According to DFT-HSE06, Rb4IrO4 (space group I4/m) (remark: not the ground state) has a magnetic moment of 0.33 μB/atom.

At the MS1 level, triclinic Cu4CoSnSiS7 (space group P1, no. 1) (remark: not the ground state) shows a magnetic moment of 0.21 μB/atom.

According to DFT (LDA), monoclinic MnAg8Cu2 (space group C2/m, no. 12) has a magnetic moment of 0.37 μB/atom.

At the DFT-HSE06 level, cubic iron (Fe) (space group Fm-3m, no. 225) (remark: doubtful) shows a magnetic moment of 2.77 μB/atom. Measurements on Fe (Im-3m) find a saturation moment per atom of 2.22 μB (magnetization).

According to rVV10, tetragonal FeCuO (space group P4/nmm, no. 129) (remark: not the ground state) has a magnetic moment of 1.13 μB/atom.

At the DFT-HSE06 level, the (100) surface of Sr2MnO3F (space group P4/nmm) (7.6 Å film) (remark: not the ground state) shows a magnetic moment of 0.57 μB/atom.

At the DFT-PBEsol level, IrNi5PtAg (space group I212121) (remark: doubtful) shows a magnetic moment of 0.25 μB/atom.

At the r²SCAN+rVV10 level, tetragonal MnNiP (space group P4/nmm, no. 129) shows a magnetic moment of 1.24 μB/atom.

At the PBEsol+SOC level, the tetragonal LaUAs2(110) surface (space group P4/mmm, no. 123) (5.9-Å-thick slab) shows a magnetic moment of 0.61 μB/atom.

According to DFT-PBEsol, tetragonal Ta2Co12AlGa (space group I4/mmm, no. 139) (remark: doubtful) has a magnetic moment of 0.64 μB/atom.

According to DFT-r2SCAN, the tetragonal TiCrN(100) surface (space group P4/nmm, no. 129) (5.9-Å-thick slab) (remark: doubtful) has a magnetic moment of 0.33 μB/atom.

At the optPBE-vdW level, a slab cut parallel to the (100) plane of Fe10Si (thickness ~10 Å, Co replacing the outermost Fe atoms) shows a magnetic moment of 2.03 μB/atom.